Computed values

1. SrV<sub>2</sub>(P<sub>2</sub>O<sub>7</sub>)<sub>2</sub> [P-1, #2]: r2SCAN+U compression modulus 73 GPa
2. YMgPd<sub>2</sub> [P4/mmm, #123]: r2SCAN meta-GGA interband contribution to ε<sub>2</sub> at 3 eV 7.8, interband contribution to ε<sub>2</sub> at 5 eV 6.1
3. Ni<sub>2</sub>IrZn<sub>8</sub> [Cmmm, #65]: r2SCAN meta-GGA reflectivity at 450 nm 47 %, reflectivity at 550 nm 55 %, reflectivity at 633 nm 64 %, reflectivity at 650 nm 65 %
4. C<sub>15</sub>H<sub>10</sub>F<sub>3</sub>NO<sub>2</sub> [P2<sub>1</sub>, #4]: r2SCAN+rVV10 shifted to the HSE06 gap threshold energy for direct absorption of 1 per micrometer 3.68 eV, computed onset–gap separation (E<sub>onset</sub> − E<sub>gap</sub>) 0.01 eV, threshold energy for direct absorption of 10 per micrometer 3.86 eV, direct-transition absorption coefficient α(589 nm) 0.00 per μm, ideal PCE at 0.5 μm absorber thickness (direct transitions only) 0.6 %
5. Ca<sub>3</sub>Mg<sub>2</sub>Sn<sub>4</sub> [C2/m, #12]: r2SCAN meta-GGA (remark: metallic, and in good metals electrons carry most of the heat) ratio of bulk modulus to shear modulus 1.60, longitudinal wave velocity 4.26 km s⁻¹, shear wave velocity 2.49 km s⁻¹, mean acoustic wave velocity 2.76 km s⁻¹, Debye temperature θ<sub>D</sub> 270 K, κ<sub>ph</sub>,min 0.55 W/(m K)
6. Ac2MgFeO6 [C2/m]: r2SCAN+U shifted to the HSE06 gap static index of refraction (electronic only) 2.33, ion-clamped dielectric constant 5.45, index of refraction n for 589 nm light 2.57, optical anisotropy Δn in the long-wavelength limit 0.197, Δn(589 nm) 1.160, threshold energy for direct absorption of 1 per micrometer 1.76 eV
7. Ba<sub>3</sub>Pt<sub>3</sub>Zn<sub>8</sub> [Immm, #71]: r2SCAN meta-GGA average volume per atom 23 Å3/atom
8. Mg<sub>2</sub>TiZn<sub>3</sub> [P4/mmm, #123]: r2SCAN meta-GGA unscreened Drude plasma energy 4.50 eV, minimum unscreened plasma energy over polarizations 3.57 eV, lowest plasmon frequency 13.76 eV, −ε′/ε″ (633 nm) 0.19, solar absorptance α<sub>s</sub> (opaque) 35 %, T<sub>vis</sub> of a 10 nm film 19 %
9. Ba<sub>2</sub>Pd<sub>2</sub>SbAs [P-6m2, #187]: r2SCAN+rVV10 CIELAB lightness L* 73, a* -4, CIE 1976 b* coordinate 9, colour coordinate C* (CIELAB) 10
10. Sr2Ga2Al [C2/m]: r2SCAN meta-GGA elastic constant C<sub>11</sub> 62.5 GPa, elastic constant C<sub>12</sub> 33.2 GPa, elastic constant C<sub>13</sub> 15.1 GPa, elastic constant C<sub>22</sub> 66.9 GPa, elastic constant C<sub>23</sub> 28.8 GPa, elastic constant C<sub>33</sub> 76.1 GPa
11. C<sub>17</sub>H<sub>13</sub>F<sub>3</sub>O<sub>2</sub>S [P-1, #2]: r2SCAN+rVV10 energy above the convex hull 220 meV atom⁻¹, E<sub>coh</sub> per atom 5.11 eV atom⁻¹, D<sub>calc</sub> 1.50 g/cm³
12. CsRbTl<sub>2</sub>Te<sub>2</sub> [P-3m1, #164]: r2SCAN shifted to the HSE06 gap + spin-orbit coupling computed onset–gap separation (E<sub>onset</sub> − E<sub>gap</sub>) 0.24 eV, threshold energy for direct absorption of 10 per micrometer 2.01 eV, direct-transition absorption coefficient α(589 nm) 15 per μm, ideal PCE at 0.5 μm absorber thickness (direct transitions only) 24.0 %
13. N<sub>2</sub>O<sub>3</sub> [P2<sub>1</sub>2<sub>1</sub>2<sub>1</sub>, #19]: r2SCAN+rVV10 bandgap pressure coefficient α<sub>P</sub> -37.4 meV/GPa, computed hydrostatic deformation potential of the gap (dE_g/dlnV) 0.39 eV, computed dE_g^dir/d ln V 0.32 eV, B 10.4 GPa
14. SrNi2Ir3 [P6/mmm]: r2SCAN meta-GGA Drude plasma frequency 4.78 eV, root-mean-square Fermi velocity 3.83 ×10⁵ m/s, ρλ 9.13 ×10⁻¹⁶ Ω m², lowest free-carrier plasma energy 4.11 eV, maximum Drude plasma frequency 5.09 eV, ρ × λ (best axis) 8.51 ×10⁻¹⁶ Ω m²
15. BaAgAsS<sub>4</sub> [I-4, #82]: r2SCAN+rVV10 shifted to the HSE06 gap computed onset–gap separation (E<sub>onset</sub> − E<sub>gap</sub>) 0.05 eV, threshold energy for direct absorption of 10 per micrometer 2.78 eV, direct-transition absorption coefficient α(589 nm) 0.00 per μm, ideal PCE at 0.5 μm absorber thickness (direct transitions only) 9.3 %
16. InGe<sub>2</sub>SbTe<sub>5</sub> [P3m1, #156]: r2SCAN+rVV10 formation energy from the elements -0.1 eV atom⁻¹
17. NdZn<sub>2</sub> [Imma, #74]: r2SCAN meta-GGA average volume per atom 21 Å3/atom [measured: volume 21.44 Å³/atom (diffraction)]
18. Ni<sub>15</sub>PtZn<sub>4</sub> [P4/mmm, #123]: r2SCAN meta-GGA PDOS(E<sub>F</sub>) of nickel 3d orbitals per eV per atom of Ni 0.81, PDOS(E<sub>F</sub>) of platinum 5d orbitals per eV per atom of Pt 0.78, PDOS(E<sub>F</sub>) of zinc 3d orbitals per eV per atom of Zn 0.021
19. DyAl<sub>3</sub> [P6<sub>3</sub>/mmc, #194]: r2SCAN meta-GGA volume-normalised absorption cross-section of a small spherical particle in water over 400–700 nm 10 μm²/μm³, volume-normalised absorption cross-section of a small spherical particle in water over 700–1350 nm 4.0 μm²/μm³
20. BaAsO<sub>2</sub>Cl [Cmcm, #63]: r2SCAN shifted to the HSE06 gap static index of refraction (electronic only) 1.90, ion-clamped dielectric constant 3.60, index of refraction n for 589 nm light 1.93, optical anisotropy Δn in the long-wavelength limit 0.150, Δn(589 nm) 0.160, Abbe number (ν<sub>d</sub>) 35
21. Ca<sub>2</sub>Rh<sub>2</sub>Sn [C2/c, #15]: r2SCAN meta-GGA computed band-gap energy (incl. SOC) 0.00 eV
22. Pt<sub>3</sub>O<sub>4</sub> [Pm-3n, #223]: r2SCAN meta-GGA interband contribution to ε<sub>2</sub> at 0.5 eV 111, interband contribution to ε<sub>2</sub> at 0.75 eV 42, interband contribution to ε<sub>2</sub> at 1 eV 16, interband contribution to ε<sub>2</sub> at 1.25 eV 9.7, interband contribution to ε<sub>2</sub> at 1.5 eV 5.6, interband contribution to ε<sub>2</sub> at 2 eV 3.3
23. Ni14GaP [P4/mmm]: r2SCAN meta-GGA net magnetic moment μ 0.5 μ_B/atom
24. LiMnAs<sub>2</sub>O<sub>7</sub> [P1, #1]: r2SCAN+U average volume per atom 12 Å3/atom
25. Pd<sub>8</sub>Ga<sub>2</sub>Ge [C2/m, #12]: r2SCAN meta-GGA Drude plasma frequency 4.00 eV, root-mean-square Fermi velocity 5.25 ×10⁵ m/s, ρλ 17.1 ×10⁻¹⁶ Ω m², lowest free-carrier plasma energy 3.70 eV, maximum Drude plasma frequency 4.40 eV, ρ × λ (best axis) 14.4 ×10⁻¹⁶ Ω m²
26. Y4SbAs2Te [P2/m]: r2SCAN+rVV10 volume-normalised absorption cross-section of a small spherical particle in water over 400–700 nm 10 μm²/μm³, volume-normalised absorption cross-section of a small spherical particle in water over 700–1350 nm 7.4 μm²/μm³
27. Sr<sub>4</sub>InGa<sub>3</sub> [Pmm2, #25]: r2SCAN meta-GGA CIELAB lightness L* 72, a* -1, CIE 1976 b* coordinate 0.00, colour coordinate C* (CIELAB) 1
28. WCo2Ni [P4/mmm]: r2SCAN meta-GGA Bader volume averaged over W sites 13.5 Å³, Bader volume averaged over Co sites 10.8 Å³, Bader volume averaged over Ni sites 10.9 Å³
29. Na<sub>6</sub>SbO<sub>5</sub>I [F-43m, #216]: r2SCAN meta-GGA energy above the convex hull 58 meV atom⁻¹, E<sub>coh</sub> per atom 3.50 eV atom⁻¹, D<sub>calc</sub> 3.28 g/cm³, heat of formation with spin-orbit effects included -1.616 eV atom⁻¹
30. Cs<sub>3</sub>HgH<sub>5</sub> [I4/mcm, #140]: HSE06 hybrid DFT computed direct gap E<sub>g</sub>^dir 3.74 eV, computed band-gap energy (incl. SOC) 3.69 eV, computed minimum direct band gap with spin-orbit coupling 3.74 eV
31. CuMn<sub>2</sub>Br<sub>5</sub> [Cm, #8]: r2SCAN+U+rVV10 energy separation to the next valence band of the same spin 0.00 eV
32. CaZn<sub>2</sub>IrO<sub>6</sub> [C2/c, #15]: r2SCAN meta-GGA Bader volume averaged over Ca sites 11.5 Å³, Bader volume averaged over Zn sites 10.6 Å³, Bader volume averaged over Ir sites 10.7 Å³, Bader volume averaged over O sites 13.2 Å³